DFT results

DFT (r2SCAN) gives cubic BP a volume per atom of 11.6 Å3/atom. In experiments on it, the volume is 11.68 Å³/atom (diffraction).
DFT (r2SCAN) gives Ru2Pt in I4/mmm, #139 a volume per atom of 14.1 Å3/atom.